Calculated properties

When orthorhombic GaAl$_2$P$_3$ (110) (No. 36) (t$_{film}$ = 7.6 Å) is calculated with r2SCAN meta-GGA, the calculated minimum direct band gap is 2.285 eV.
When an atomically thin sheet of monoclinic Sn$_2$PtS$_5$Se (No. 8) (2-layer-thick film) is calculated with HSE06+D3(BJ), the calculated minimum direct band gap is 2.227 eV.
In the lab, Si0.2Ge0.8 (hexagonal (lonsdaleite, 2H) random alloy, P63/mmc) shows a band gap of 0.57 eV (nanostructure, 4 K, photoluminescence). When the (100) surface of Ge4Si (C2/m) (11.5 Å film, hydrogen-capped) is calculated with vdW-DF, the calculated minimum direct band gap is 1.358 eV.
When chalcopyrite CuBSe$_2$ (110) (t$_{film}$ = 9.3 Å) is calculated with HISS, the calculated minimum direct band gap is 2.684 eV.